DFT results

DFT-HSE06 run on In5As3S3 (Pm), substitutional Cl on the S site (2-fold site), 1/9 substitution finished: calculated largest E_g near the Fermi energy = 0.746 eV, calculated HOMO-LUMO gap = 0.000 eV
HSE03 run on Cs2PtCl2Br2 (Pmm2), O substituting for Br, 1 in 8 finished: calculated largest E_g near the Fermi energy = 2.100 eV, calculated HOMO-LUMO gap = 2.100 eV, total spin moment m_s of the cell = 1 μ_B, max. atomic spin moment m_s = 0.546 μ_B
DFT-HSE06 run on RuPS (P21/c), substitutional Se on the S site, 1/12 substitution finished: calculated largest E_g near the Fermi energy = 1.292 eV, calculated HOMO-LUMO gap = 1.292 eV
HSEsol run on cubic yttrium sesquioxide (Ia-3), substitutional In on the Y site (site 1 of 2), 1/16 substitution finished: calculated largest E_g near the Fermi energy = 5.019 eV, calculated HOMO-LUMO gap = 5.019 eV [measured: undoped Y2O3 (Ia-3): band gap = 5.6 eV (approximate)]
DFT-HSE06 run on CsBiO2 (C2/c), neutral Bi vacancy, supercell size: 32 atoms finished: calculated largest E_g near the Fermi energy = 1.515 eV, calculated HOMO-LUMO gap = 1.515 eV, total spin moment m_s of the cell = 1 μ_B, max. atomic spin moment m_s = 0.317 μ_B
HSE06+D3(BJ) run on ordered W0.8Mo0.2S2 (R3m), substitutional As on the S site (site 5 of 10), 1/30 substitution finished: calculated largest E_g near the Fermi energy = 0.613 eV, calculated HOMO-LUMO gap = 0.000 eV
DSH run on Ba2ScBiO6 (Fm-3m) finished: calculated largest E_g near the Fermi energy = 4.899 eV, calculated HOMO-LUMO gap = 4.899 eV
r2SCAN+D3(BJ) run on 2H-gallium monophosphide finished: calculated largest E_g near the Fermi energy = 1.782 eV, calculated HOMO-LUMO gap = 1.782 eV [measured: GaP (P63mc): band gap = 2.19 eV (nanostructure, film, 10 K, photoluminescence excitation)]
DD-r2SCANH run on elemental silicon (C2/m), substitutional Al impurity (site 1 of 4), 2.08% Al substitution finished: calculated largest E_g near the Fermi energy = 0.417 eV, max. atomic spin moment m_s = 0.052 μ_B [measured: undoped Si (adamantine, Fd-3m): band gap = 1.12 eV (300 K)]
DFT-r2SCAN run on ilmenite lithium metaniobate, substitutional Sn on the Nb site, 1/8 substitution finished: calculated largest E_g near the Fermi energy = 4.054 eV, calculated HOMO-LUMO gap = 0.000 eV [measured: undoped LiNbO3 (R3c): band gap = 3.9 eV]
DFT-HSE06 run on CoC4N2H4Cl2, nanosheet (remark: doubtful) finished: calculated largest E_g near the Fermi energy = 3.018 eV, calculated HOMO-LUMO gap = 3.018 eV
DFT-HSE06 run on Y2Sc2GaN5 (R3m) finished: calculated largest E_g near the Fermi energy = 1.340 eV, calculated HOMO-LUMO gap = 1.340 eV